Calculated properties

Ta3Ru (P4/mmm), Ag substituting for Ru, 1 in 8 by DFT (PBEsol) => density of states within about 0.4 eV of the Fermi energy 0.617 states/eV per atom
CdHgZn3Te5 (Cm), (010) surface, 8.8 Å film by hybrid DFT (HSE06) => surface energy γ 0.22 J m⁻²
orthorhombic Cu₃AsS₄ (Pmn2₁) by hybrid DFT (HSE06) (remark: doubtful) => calculated largest gap near EF 1.296 eV [experimental value: band gap = 1.24 eV]
Hf2CN4 (P-3m1), Bi substituting for Hf, 1 in 8 by WC => total magnetization of the cell 0.958 μB, largest on-site spin moment 0.144 μB
tetragonal Pd₄Bi₃ (I4/mmm), (101) surface plane, film 7.0 angstroms in thickness by hybrid DFT (HSE06) (remark: doubtful: it includes the strain energy of another functional's geometry) => surface energy γ 0.78 J m⁻²
rhombohedral Al₇P₂As₃Sb₂ (R3m), neutral vacancy on the Al sublattice (V_Al) (site 4 of 7), 56-atom supercell by DFT (r2SCAN) => average displacement of first-nearest-neighbor atoms away from the defect site -0.009 Å, maximum atomic displacement in the host lattice 0.189 Å
Ti₂MoMn₃, thin (110)-oriented layer, ~8 Å thick, outermost Mn replaced by Co by HISS => density of states within about 0.2 eV of the Fermi energy 0.443 states/eV per atom
tetragonal Sc₄AsSe₄ (I4/m), (110) surface plane, film 6.0 angstroms in thickness by GAM => surface energy γ 0.68 J m⁻²
FrY2F7 (Cmmm), O substituting for F (site 2 of 3), 1 in 21 by hybrid DFT (HSE06) => substitution energy 4.11 eV
Ir₂Ni, thin (001)-oriented layer, roughly 12 Å in thickness, a {110} face of the cubic parent, outermost iridium substituted with rhodium by hybrid DFT (HSE06) => electron work function 4.14 eV
cubic ScAuZnIn (F4̄3m) by DFT (PBEsol) => B0 102 GPa
trigonal TlMnAlF₆ (P312), Cl replacing F (Cl_F), 1-in-18 replacement by HISS => calculated largest gap near EF 5.914 eV, calculated energy of the lowest unoccupied state relative to the highest occupied state 5.914 eV, total magnetization of the cell 15 μB, largest on-site spin moment 4.483 μB